Calculations on Al₂AsGaP₂ in #156 (under uniaxial strain of +1% in the [11-20] direction) with ωB97X yield a calculated band gap of 6.6 eV. With DFT-HSE06, we obtain for FeSi₂ in #225 ((111) in-plane biaxial strain of -1%) a calculated band gap of 0.0 eV. When unstrained FeSi2 (β, Cmce) is measured, the band gap is 0.86 eV (77 K, indirect, optical measurements). Calculations on C₂RhY in #38 with HISS yield a calculated band gap of 0.0 eV. With DFT-r2SCAN, we obtain for Sc₄SeTe₇ in #8 a calculated band gap of 0.0 eV. Calculations on MnPbY in #194 (lattice parameters set to ScMnPb values) with DFT-HSE06 yield a calculated band gap of 0.0 eV. With WC, we obtain for Cu₃O₂Tl in #164 a calculated band gap of 0.6 eV. With r²SCAN+rVV10, we obtain for Ag₂BSe₄Tl in #82 a calculated band gap of 0.2 eV. Calculations on HfNb₅S₁₂TaZr in #1 with LC-ωPBE yield a calculated band gap of 5.7 eV. With DFT-HSE06, we obtain for Cd2Be2S3Se in Amm2 (at 7.5 GPa) a calculated band gap of 2.7 eV. With HSEsol, we obtain for Ag₂MgSe₄Sn in #121 ((100) in-plane biaxial strain of +1%) a calculated band gap of 0.9 eV. With DFT-HSE06, we obtain for P₃Ta₂ in #187 (lattice parameters set to Mo₂P₃ values) a calculated band gap of 0.0 eV. With DFT-HSE06, we obtain for K2Li2PtO4 in C2/m (+1% uniaxial strain along [001], other dimensions held) a calculated band gap of 3.1 eV. Calculations on S₅Se₃Sn₄ in #8 with HSE06+D3(BJ) yield a calculated band gap of 1.7 eV. Experiment gives SnS1.25Se0.75 (alloy, P-3m1) an optical gap of 1.71 eV (300 K, piezoreflectance). Calculations on Hf3Pt2 in C2/m with DFT-HSE06 yield a calculated band gap of 0.0 eV. With AM05+SOC, we obtain for CaO₆Pb₂Ru in #148 a calculated band gap of 0.0 eV. Calculations on Au2AgIn2Sn in P-4m2 with DFT-HSE06 yield a calculated band gap of 0.0 eV.